DFT results

trigonal Ni₂In₃ intermetallic in P3̄m1, #164, +0.8% uniaxial strain along [11-20] by r2SCAN+rVV10 -> cell volume per atom 17.4 Å3/atom; vs experiment: unstrained Ni2In3 (P-3m1): volume 17.65 Å³/atom (diffraction)
orthorhombic NOF in P2₁2₁2₁, #19, at 4.5 GPa by rVV10 -> cell volume per atom 11.0 Å3/atom
rhombohedral lead tin iodide (Pb₂SnI₆) in R3̄m, #166 by rev-vdW-DF2 -> cell volume per atom 41.8 Å3/atom
tetragonal ZnCu₂GeSe₄ in I4̄, #82 by DFT (r2SCAN) -> cell volume per atom 21.8 Å3/atom; vs experiment: ZnCu2GeSe4 (I-42m): volume 21.73 Å³/atom (diffraction)
Zr2GeTiO8 in I-4 by rigid-ion Morse (force field) -> cell volume per atom 10.7 Å3/atom
ZnS in P42/mnm by DFT (r2SCAN) -> cell volume per atom 20.6 Å3/atom; vs experiment: ZnS (4-layer polytype, P63mc): volume 19.81 Å³/atom (diffraction)
rhombohedral Zn₃Be₂Se₄Te in R3m, #160, -2% biaxial strain in the (11-20) plane by DFT (r2SCAN) -> cell volume per atom 21.1 Å3/atom
trigonal Sc₃Zn₂Ga intermetallic in P3̄m1, #164, +0.8% biaxial strain in the (0001) plane by DFT (PBEsol) -> cell volume per atom 18.3 Å3/atom
rhombohedral Zn₃Cd₄S₅Te₂ in R3m, #160, -1% biaxial strain in the (0001) plane by r2SCAN+rVV10 -> cell volume per atom 24.6 Å3/atom
tetragonal Ca₂AuAg intermetallic in P4/mmm, #123 by r2SCAN+SOC -> cell volume per atom 23.9 Å3/atom
Zr2Mg in I4/mmm by PET-OMAD-S (machine-learned potential) -> cell volume per atom 22.2 Å3/atom
B20 RuGe by DFT-LDA -> cell volume per atom 13.9 Å3/atom
orthorhombic barium gallium telluride (BaGa₂Te₄) in Cccm, #66 by DFT (PBEsol) -> cell volume per atom 33.9 Å3/atom
Ag3PS4 in Pmn21 by r2SCAN+D3(BJ) -> cell volume per atom 20.8 Å3/atom; vs experiment: volume 21.32 Å³/atom (diffraction)
orthorhombic AgIn intermetallic in Cmcm, #63 by DFT (r2SCAN) -> cell volume per atom 21.0 Å3/atom
tetragonal magnesium cadmium zinc sulfide (MgCdZn₂S₄) in I4̄2m, #121, -0.75% uniaxial strain along [110] by DFT (r2SCAN) -> cell volume per atom 21.6 Å3/atom
Ag3TlBi2O6 in C2/m by DFT (PBEsol) -> cell volume per atom 17.4 Å3/atom
ZrTiGe2O8 in Immm, at 10 GPa by DFT (r2SCAN) -> cell volume per atom 10.1 Å3/atom
hexagonal zirconium germanide (ZrGe) in P6₃/mmc, #194 by DFT-LDA -> cell volume per atom 19.4 Å3/atom
orthorhombic KAu₂ intermetallic in Imma, #74 by r2SCAN+SOC -> cell volume per atom 24.9 Å3/atom; vs experiment: KAu2 (P63/mmc): volume 22.34 Å³/atom (diffraction)
triclinic PbZn₂SiSbP₃ in P1, #1 by PET-MAD-S 1.6 (machine-learned potential) -> cell volume per atom 23.3 Å3/atom
MgHg2Zn5S8 in P3m1 by DFT (PBEsol) -> cell volume per atom 21.0 Å3/atom
TiGeO4 in I-4m2, -3.6% biaxial strain in the (110) plane by hybrid DFT (HSE06) -> cell volume per atom 10.5 Å3/atom
Y2CuGa in Fm-3m by rSCAN -> cell volume per atom 21.9 Å3/atom